Calculated properties

HgCoC4N4Se4 [I-4], +0.8% biaxial strain in the (001) plane / HSE / unit-cell edge length a 11.43 Å / lattice constant c 5.315 Å / density ρ 3.252 g/cm^3 / mean nearest-neighbour (NN) spacing 1.508 Å / shortest C–neighbor distance in the first coordination shell 1.158 Å / longest center-to-vertex distance in the C coordination polyhedron 1.158 Å [measured: unstrained HgCoC4N4Se4 (I-4): a = 11.281, c = 4.621 Å (213 K, diffraction)]
AlBiO3 [C2/m] / PBE0 / calculated energy gap 4.22 eV
chalcopyrite CuInS2 [I-42d], +2% uniaxial strain along [100] / GGA-PBEsol / 589 nm reflectivity 29.55 % / refractive index at 589 nm 2.949 / optical extinction coefficient at a wavelength of 589 nm 1.072 / refractive index at 193 nm 2.125 / optical extinction coefficient at a wavelength of 193 nm 1.823 [measured: unstrained CuInS2 (chalcopyrite, I-42d): refractive index = 2.6]
Zr2CrRh [Cmmm] / r²SCAN / density ρ 7.971 g/cm^3 / mean nearest-neighbour (NN) spacing 2.804 Å / unit-cell edge length a 6.566 Å / cell length b 12.96 Å / lattice constant c 3.303 Å / average distance from the Cr site to its 8 nearest neighbors 2.837 Å
TaMnIrNi [Pmmm] / RPA@PBEsol (remark: doubtful: it includes the strain energy of another functional's geometry) / formation energy per atom -0.37 eV atom⁻¹
Ru4IrCo [P3m1], -2.4% uniaxial strain along [11-20] / r²SCAN / N(E) within ~0.2 eV of EF 0.851 states/eV per atom / DOS spin polarization near EF 1.09 % / maximum spin magnetic moment on a single atom 1.830 μ_B
Nb2TiGeC4 [P3m1] / HSE / formation energy per atom 0.06 eV atom⁻¹
C14H10B2Cl4O4 [P-1] / DD-RSH-CAM+SOC / calculated minimum vertical band gap 5.346 eV
TeSe [P1], +1% uniaxial strain along [100], other dimensions held / r2SCAN+D3(BJ) / calculated minimum vertical band gap 0.725 eV [measured: unstrained Se0.5Te0.5 (alloy, P3121): optical gap = 0.75 eV (approximate, nominal composition, optical absorption)]
TaMnCu6 [P4/mmm] / r²SCAN / formation energy per atom 0.15 eV atom⁻¹
Ru6Ag6CuNi3 [Fmm2] / r2SCAN+rVV10 / N(E) within ~0.4 eV of EF 0.964 states/eV per atom
Ca3CoO [Pm-3m], spins parallel / DFT-LDA / net magnetization 0.14 μB per atom
ScAg2O4 [I4_1/a], -2% biaxial strain in the (001) plane / r²SCAN / ε⊥ (normal to the (001) plane) 1.767 %
yttrium bismuthide (YBi) [Pm-3m] / HSE (remark: doubtful: it includes the strain energy of another functional's geometry) / formation energy per atom -0.77 eV atom⁻¹ [measured: YBi (NaCl type, Fm-3m): formation enthalpy = -44 kcal/mol]
PuNTe [P4/nmm], +3% biaxial strain in the (001) plane / DFT-LDA / net magnetization 1.17 μB per atom
VIr4Ge3 [I4/mmm] / SCAN / N(E) within ~0.2 eV of EF 0.378 states/eV per atom / DOS spin polarization near EF 35.32 % / maximum spin magnetic moment on a single atom 1.713 μ_B
U3Si2Ge2 [I4/mmm] / MACE-MPA-0 (machine-learned potential) / lowest optical phonon frequency at Γ (imaginary shown as negative) 32.50 cm⁻¹
eta-AuSn4 [Ccce] / GGA-PBEsol / mean atomic volume 24.9 Å³ per atom [measured: AuSn4 (Aea2): volume = 24.84 Å³/atom (diffraction)]
titanium monosilicide (TiSi) [P4/mmm] / rev-vdW-DF2 / N(E) within ~0.2 eV of EF 0.562 states/eV per atom
NaAu3ZrTe4 [P-42m], -1.2% biaxial strain in the (100) plane / r2SCAN+SOC (remark: doubtful) / hole effective mass mh* harmonically averaged over directions 1.159 m₀
MoSnPt3Se10 [P3m1] / DFT-LDA / N(E) within ~0.4 eV of EF 0.313 states/eV per atom
SrCaPd2CuGe3 [P1] / GGA-PBEsol / mean atomic volume 19.6 Å³ per atom
NaLi2Rh3Se6 [R-3] / r²SCAN / hole effective mass mh* harmonically averaged over directions 1.442 m₀
TaPt4Ni4 [I4/mmm] / GGA-PBEsol / net magnetization 0.12 μB per atom